First-principles data

Crystal; Symmetry; System; Theory; Result; observed
tetragonal CaGaPt2Sn; P4/nmm, tetragonal; -; SCAN; formation energy from the elements -0.94 eV per atom; -
tetragonal Fe3Pd5; P4/mmm, tetragonal; -; LDA; net spin moment 1.30 μB/atom; -
monoclinic C7F5N; Pc, monoclinic; -; r2SCAN+rVV10; cell volume per atom 12.2 Å³ per atom; C7F5N (Cmce): volume 12.91 Å³/atom (180 K, diffraction)
monoclinic GeS4Sc5Se; C2/m, monoclinic; +3.6% biaxial strain in (010), no Poisson relaxation; PBEsol; "DOS within ~0.4 eV of EF 0.240 states/eV per atom; strain-induced change in total energy 28.86 meV per atom; average in-plane normal stress (+ tensile, − compressive) 5.983 GPa"; -